Simulation summary

1. ScCd₄ intermetallic in No. 87, [001] axis strained uniaxially by -3%: r²SCAN (remark: doubtful: it includes the strain energy of another functional's geometry) energy relative to the unstrained cell 8.227 meV/atom
2. sodium tin nitride (NaSnN) in No. 186: PET-MAD-S 1.6 (machine-learned potential) volume 18 Å³ per atom; vs experimental value: volume = 17.44 Å³/atom (220 K, diffraction)
3. lead hafnium titanium oxide (Pb₂HfTiO₆) in No. 160: MACE-MPA-0 (machine-learned potential) volume 14 Å³ per atom
4. CuAl₂SiO₆ in No. 187, at a pressure of 3 GPa: GGA-PBE volume 10 Å³ per atom
5. beta-Zr₂N₂S: r²SCAN (remark: without LO-TO splitting) highest zone-center phonon 647 cm⁻¹
6. lutetium aluminum oxide (LuAlO₃) in No. 161: PET-OMAD-S+D3(BJ) (machine-learned potential) volume 10 Å³ per atom
7. tungsten titanium oxide (WTiO₄) in No. 31: PET-MAD-S 1.6 (machine-learned potential) shear modulus (Hill average) 114.7 GPa, Young's modulus (Hill average) 295.2 GPa
8. Sn3SiO8 in R-3, -1% biaxial strain in the (0001) plane: GGA-PBEsol energy relative to the unstrained cell 3.731 meV/atom, mean in-plane stress, positive in tension -5.584 GPa
9. yttrium gallium indium nitride (YGa₃InN₅) in No. 44: r²SCAN volume 11 Å³ per atom
10. TiSeTe, sheet: GGA-PBEsol lattice constant a 3.564 Å, mean distance to the nearest neighbour 2.596 Å, height between the outermost atoms 3.292 Å
11. tin phosphide (SnP) in No. 164: DFT-LDA volume 24 Å³ per atom
12. NbMoRu₂ intermetallic in No. 123, (100)-plane biaxial strain: +1.5%: PET-OMAD-S (machine-learned potential) (remark: without LO-TO splitting) highest zone-center phonon 206 cm⁻¹
13. scandium gallium aluminum oxide (ScGa₂AlO₆) in No. 146: DFT-LDA calculated band gap 3.8 eV
14. hafnium niobium titanium oxide (HfNbTi₂O₈) in No. 89: revTPSS largest spin moment on one atom 0.753 μB
15. Ga2AlP3 in P3m1, +2.4% uniaxial strain along [1-100]: GGA-PBE energy relative to the unstrained cell 4.769 meV/atom, uniaxial stress, positive in tension 3.016 GPa
16. hexagonal diamond Si in No. 194: r²SCAN bulk modulus 97 GPa; vs experimental value: Si (Fd-3m): bulk modulus = 99 GPa (experimental reference value)
17. neodymium lanthanum selenide (NdLaSe₆), two-dimensional structure, keeping the NdLaTe₆ lattice: HSE (remark: doubtful: this k-mesh is coarse for a metal) work function 6.6 eV
18. lithium molybdenum sulfide (LiMo₃S₆) in No. 164: GFN1-xTB (tight binding) volume 16 Å³ per atom
19. barium aluminum lead oxide (BaAl₂PbO₆) in No. 123: MACE-MPA-0 (machine-learned potential) (remark: without LO-TO splitting) highest zone-center phonon 616 cm⁻¹
20. Ni in No. 225: WC magnetic moment 0.7 μB per atom; vs experimental value: saturation moment per atom = 0.606 μB (extrapolated to 0 K)
21. rhombohedral LaFeO3 in R-3c, spins ferromagnetic: GGA-PBE lattice constant a 5.567 Å, lattice constant c 13.34 Å, density 6.756 g/cm³, mean distance to the nearest neighbour 2.076 Å; vs experimental value: LaFeO3 (orthorhombic, Pnma): density = 6.63 g/cm³
22. GaAl2PAs2 in Cm, -0.75% biaxial strain in the (001) plane: HSE calculated smallest direct gap 2.262 eV
23. TaWAl₁₀ intermetallic in No. 149: EAM (force field) elastic constant C44 13.73 GPa, Poisson's ratio (Hill average) 0.376, longitudinal speed of sound in a polycrystal 4.274 km/s, transverse speed of sound in a polycrystal 1.906 km/s, elastic Debye temperature 249.7 K
24. zirconium tantalum silicide (ZrTaSi₂) in No. 166: GGA-PBE elastic constant C13 117.0 GPa, elastic constant C33 169.1 GPa, elastic constant C44 102.7 GPa, Drude plasma energy (mean over directions) 4.333 eV, Drude plasma energy (in the basal plane) 4.359 eV, Drude plasma energy (along c) 4.280 eV
25. indium gallium arsenide (In₂GaAs₃) in No. 156, (0001)-plane biaxial strain: +1.5%: r²SCAN+D4 energy relative to the unstrained cell 4.602 meV/atom, mean in-plane stress, positive in tension 1.833 GPa
26. rocksalt InAs in No. 225, (111)-plane biaxial strain: +1.6%: GFN1-xTB (tight binding) (remark: without LO-TO splitting) highest zone-center phonon 211 cm⁻¹; vs experimental value: unstrained InAs (F-43m): highest zone-centre phonon = 216.3 cm⁻¹ (Raman line scan)
27. tungsten molybdenum silicide (W₂MoSi₆) in No. 21, [100] axis strained uniaxially by +0.75%: PET-OMAD-S (machine-learned potential) energy relative to the unstrained cell 0.790 meV/atom, uniaxial stress, positive in tension 2.529 GPa
28. titanium vanadium oxide (Ti₃VO₈) in No. 8: MACE-MPA-0+D3(BJ) (machine-learned potential) lowest optical phonon at the zone centre (negative if imaginary) 103.1 cm⁻¹
29. cadmium magnesium chloride (CdMgCl₄) in No. 12: PET-OMAD-S+D3(BJ) (machine-learned potential) shear modulus (Hill average) 13.38 GPa, Young's modulus (Hill average) 34.12 GPa
30. zincblende InP, [110]–[001] shear strain: +3.6%: HSE06@PBE calculated band gap 0.9 eV; vs experimental value: InP (F-43m): band gap = 1.3 eV (p-type)
31. bismuth aluminum oxide (BiAlO₃) in No. 140: GGA-PBEsol formation energy -2.2 eV per atom
32. InGaAlAs3 in Fdd2: PBE+D3(BJ) hole mass (harmonic mean over directions) 0.117 m_e